Formula  Space group  System  Functional  Remark  Result  experiment
BaMg2Cu2  No. 139  -  MACE-MPA-0 (machine-learned potential)  -  incompressibility 35 GPa  -
MoPt2Zn  No. 123  in the MoRh2Zn lattice  HSE06  without LO-TO splitting  maximum zone-center phonon frequency (no LO-TO splitting) 261 cm-1  -
4H-Ag  No. 194  -2.4% strain applied along the [11-20] axis  GFN1-xTB (tight binding)  -  cell volume per atom 18.9 Å3/atom  unstrained Ag (P63/mmc): volume 18.04 Å³/atom (diffraction)
ScGaAl2N4  No. 99  -  PET-MAD-S 1.6 (machine-learned potential)  -  incompressibility 231 GPa  -
Y3NiAl4  No. 229  -  GGA-PBEsol  doubtful: the cell and its end members may not have kept one structure  YAl–NiAl mixing energy (Pm-3m endmembers as reference) 305.4 meV per atom  -
V2Au  No. 12  -2.4% axial strain along [001] at fixed cross-section  r²SCAN  -  lowest zone-centre optic mode frequency (negative when imaginary) 102.2 cm-1  -
TaMoW2  No. 225  in the TaNbW2 lattice  GGA-PBEsol  -  density of states within about 0.2 eV of the Fermi energy 0.393 states/eV per atom; mean carrier speed at the Fermi energy 7.620 10⁵ m/s; direction-averaged ω_p 7.020 eV; ρ_0λ averaged over transport directions 8.949 10⁻¹⁶ Ω m²  -
rutile GeO2  -  under biaxial strain of -1.5% in the (110) plane  HSE06  -  calculated band-gap energy 4.16 eV  unstrained GeO2 (rutile, P42/mnm): band gap 4.68 eV